{"formula": "ordered WS₀.₇₅Se₁.₂₅", "sg": "P3m1", "case": "under uniaxial strain of +1.5% in the [0001] direction", "xc": "GFN1-xTB (tight binding)", "strain energy per atom [meV per atom]": 0.929, "longitudinal stress in uniaxial tension (+) or compression (−) [GPa]": 1.024}
{"formula": "B1 KBr", "xc": "HSE06@PBE", "calculated direct gap E_g,dir [eV]": 5.408, "observed": "band gap 7.4 eV"}
{"formula": "CuAgB₂H₈", "sg": "P3m1", "xc": "PBEsol", "volume [Å³/atom]": 8.9}
{"formula": "ScAlN2", "sg": "P4/mmm", "case": "+2% biaxial strain in the (110) plane", "xc": "LDA", "calculated direct gap E_g,dir [eV]": 0.619}
{"formula": "moschelite (HgI)", "case": "uniaxial strain ∥ [100]: +1.5%, transverse dimensions constant", "xc": "LDA", "strain energy per atom [meV per atom]": 0.515, "longitudinal stress in uniaxial tension (+) or compression (−) [GPa]": 0.358}
{"formula": "FeCoNi₂B₂", "sg": "Fmm2", "xc": "SevenNet-l3i5 (machine-learned potential)", "volume [Å³/atom]": 8.8}
{"formula": "Li2PtC2", "sg": "P-3m1", "case": "+1% uniaxial strain along [11-20]", "xc": "RPBE", "average DOS within approximately ±0.2 eV of the Fermi level [states/eV per atom]": 0.017}
{"formula": "Pb₂CuWO₆", "sg": "I4/m", "case": "under uniaxial strain of +1% in the [001] direction", "xc": "PET-OMat-S (machine-learned potential)", "volume [Å³/atom]": 13.4}
{"formula": "MgZnPI", "sg": "P3m1", "case": "-0.8% (0001) biaxial strain", "xc": "PBEsol", "lowest zone-centre optic mode frequency (negative when imaginary) [1/cm]": 58.33}
{"formula": "ScAlO₃", "sg": "R3c", "xc": "MACE-MPA-0+D3(BJ) (machine-learned potential)", "compression modulus [GPa]": 183, "observed": "ScAlO3 (orthorhombic perovskite, Pnma): bulk modulus 218 GPa (298 K)"}
{"formula": "ordered Ga₀.₂₅Al₀.₇₅N", "sg": "P-43m", "xc": "GW (G0W0@PBEsol)", "calculated E_g [eV]": 4.77, "observed": "Ga0.25Al0.75N (alloy, wurtzite, P63mc): band gap 5.25 eV (film, 300 K, deep-UV photoluminescence)"}
{"formula": "Sc2Te2ClI", "sg": "P3m1", "xc": "PET-OMAD-S+D3(BJ) (machine-learned potential)", "formation energy [eV atom⁻¹]": -1.48}
{"formula": "Ge2BiSbTe5", "sg": "Cm", "xc": "r²SCAN", "unit-cell parameter a [Å]": 13.66, "b [Å]": 6.118, "c [Å]": 9.654, "theoretical density [g/cm^3]": 6.274, "mean nearest-neighbour distance [Å]": 2.815, "β angle of the conventional unit cell [degrees]": 133.1}
{"formula": "Sb₂SSeTe", "case": "freestanding sheet", "xc": "PBE", "remark": "doubtful", "CBM depth below vacuum [eV]": 4.15}
{"formula": "HfSiSe", "sg": "P4/nmm", "case": "-1% biaxial strain in the (001) plane", "xc": "PBEsol", "unit-cell parameter a [Å]": 3.552, "c [Å]": 8.282, "theoretical density [g/cm^3]": 9.076, "mean nearest-neighbour distance [Å]": 2.649, "minimum first-shell coordination distance d_min of Se [Å]": 2.717, "longest center-to-vertex distance in the Se coordination polyhedron [Å]": 3.191, "observed": "unstrained HfSiSe (tetragonal, P4/nmm): a = 3.63, c = 8.32 Å, density 8.65 g/cm³ (X-ray density)"}
{"formula": "Li2La", "sg": "Fd-3m", "xc": "SevenNet-l3i5 (machine-learned potential)", "volume [Å³/atom]": 26.2}
{"formula": "NaLaZr₂O₆", "sg": "P4/mmm", "case": "external pressure of 16 GPa", "xc": "r²SCAN", "remark": "doubtful", "effective mass of electrons [mₑ]": 0.59}
{"formula": "ordered Sn₀.₂₅Ge₀.₅Si₀.₂₅", "sg": "Cm", "case": "under uniaxial strain of -1.5% in the [100] direction", "xc": "PBE", "longest center-to-vertex distance in the Si coordination polyhedron [Å]": 2.640, "mean lateral strain ε_lat [%]": 0.291}
{"formula": "PtPd₂Cd", "sg": "C2/m", "case": "+2.25% (100) biaxial strain", "xc": "rSCAN", "calculated E_g [eV]": 0.00}
{"formula": "V₃AgZn₈", "sg": "P4/mmm", "xc": "MACE-MPA-0 (machine-learned potential)", "formation energy [eV atom⁻¹]": 0.04}
{"formula": "Ba₃PbS₄", "sg": "Pm-3m", "xc": "MACE-MPA-0 (machine-learned potential)", "lowest zone-centre optic mode frequency (negative when imaginary) [1/cm]": -119.4}
{"formula": "LiScO₂", "sg": "R-3m", "xc": "PBEsol", "formation energy [eV atom⁻¹]": -3.06}
{"formula": "Fe2AlB2", "sg": "Cmmm", "case": "-1.6% biaxial strain in the (001) plane", "xc": "PBE", "longest center-to-vertex distance in the Al coordination polyhedron [Å]": 2.231, "strain along the (001) plane normal [%]": 1.294}
{"formula": "Pd₃Nb₂Se₈", "sg": "Pbam", "case": "external pressure of 1.5 GPa", "xc": "PBEsol", "unit-cell parameter a [Å]": 10.39, "b [Å]": 14.89, "c [Å]": 3.522, "theoretical density [g/cm^3]": 6.929, "mean nearest-neighbour distance [Å]": 2.463, "minimum first-shell coordination distance d_min of Pd [Å]": 2.407}
{"formula": "ordered ZnSn₀.₅Ge₀.₅O₃", "sg": "R3", "case": "-0.75% (0001) biaxial strain", "xc": "PBE", "unit-cell parameter a [Å]": 5.176, "c [Å]": 13.85, "theoretical density [g/cm^3]": 6.483, "mean nearest-neighbour distance [Å]": 1.958, "minimum first-shell coordination distance d_min of Zn [Å]": 1.991, "longest center-to-vertex distance in the Zn coordination polyhedron [Å]": 2.008}
{"formula": "CoPtNi", "sg": "P3m1", "xc": "MACE-MPA-0 (machine-learned potential)", "remark": "without LO-TO splitting", "highest Γ-point phonon frequency [1/cm]": 248}
{"formula": "ordered LiZnAs₀.₂₅P₀.₇₅", "sg": "P-43m", "xc": "PBEsol", "calculated direct gap E_g,dir [eV]": 0.945}
{"formula": "ordered Mg₀.₂₅Zn₀.₇₅O", "sg": "P3m1", "case": "+1.5% (0001) biaxial strain", "xc": "rigid-ion Morse (force field)", "volume [Å³/atom]": 11.8}
{"formula": "18R-ZnS", "sg": "R3m", "case": "+1% biaxial strain in the (0001) plane", "xc": "PBE", "calculated direct gap E_g,dir [eV]": 1.949, "observed": "unstrained ZnS (β, F-43m): band gap 3.6 eV (0 K)"}
{"formula": "LiCaSb", "sg": "P4/nmm", "case": "+3% (001) biaxial strain", "xc": "PBEsol", "remark": "doubtful", "longest center-to-vertex distance in the Li coordination polyhedron [Å]": 3.263}
{"formula": "ordered WS₀.₂₅Se₁.₇₅", "sg": "P3m1", "case": "under uniaxial strain of -1% in the [11-20] direction", "xc": "PBE+D3(BJ)", "mean lateral strain ε_lat [%]": 0.164}
{"formula": "AlB₃As₄", "sg": "Imm2", "xc": "GFN1-xTB (tight binding)", "remark": "doubtful: it relaxed to a cell whose proportions differ from the given one's by over 8%", "average DOS within approximately ±0.2 eV of the Fermi level [states/eV per atom]": 0.191}